Simulation summary

r2SCAN+SOC run on alpha-ThSi2-type LaSi2 [I41/amd], (100) surface, 4.3 Å film finished: theoretical electronic band gap = 0.0 eV; vs observed: bulk LaSi2 (tetragonal, I41/amd): band gap = 0 eV (a metal, no gap)
GGA-PBEsol run on Mg3ZnSe4 [R-3m, rhombohedral], (11-20)-oriented surface, 9.6 Å film finished: conduction band minimum below the vacuum level = 4.2 eV
GGA-PBEsol run on Ta [Im-3m, cubic], (1 1 0)-oriented surface, 20.9 Å film finished: surface energy γ = 2.6 J m⁻²; vs observed: Ta (Im-3m): mean surface energy = 2.5 J/m² (solid at melting point)
r²SCAN run on TiPtSiGe [Pmc21], (010) surface, 13.1 Å film finished: electron work function = 4.8 eV
MACE-MPA-0 (machine-learned potential) run on SrCaHfZrO6 [I-4, tetragonal] finished: volume = 14 A^3/atom
rVV10 run on C [Fmmm, orthorhombic], isolated sheet, 3 layers finished: electron work function = 4.3 eV; vs observed: C (graphene, P63/mmc): work function = 4.34 eV (monolayer, film)
optB88-vdW run on ScNbGa2, (110)-oriented film, about 8 Å thick finished: density of electronic states g(E) within roughly 0.2 eV on either side of the Fermi level = 0.764 states/eV per atom
LDA run on Na4SnS4 [P-42_1c, tetragonal], (0 0 1)-oriented surface, 13.9 Å film (remark: doubtful: it includes the strain energy of another functional's geometry) finished: surface energy γ = 0.5 J m⁻²
LDA (VWN) run on HfNbTa6Si8 [Amm2, orthorhombic] (remark: doubtful: it includes the strain energy of another functional's geometry) finished: energy of mixing ΔE_mix (reference states: NbTa3Si4 and HfTa3Si4, both in space group Pmm2) = 0.511 meV/atom
GGA-PBE run on InAg3O2 [R-3m, rhombohedral], Mg_{In} center, 1 in 4 finished: density of electronic states g(E) within roughly 0.4 eV on either side of the Fermi level = 0.166 states/eV per atom
WC run on CuAuSn [I4/mmm, tetragonal], (0 0 1)-oriented surface, 6.5 Å film finished: density of electronic states g(E) within roughly 0.2 eV on either side of the Fermi level = 0.321 states/eV per atom
rVV10 run on WMo3Se2Te6 [P3m1, trigonal], Sb_{W} center, 1 in 4 finished: lattice parameter along the a axis = 3.575 angstrom, cell length c = 27.84 angstrom, mean distance between the dopant and its 6 nearest neighbours = 2.903 angstrom, ΔV_atom/V_atom = 1.917 %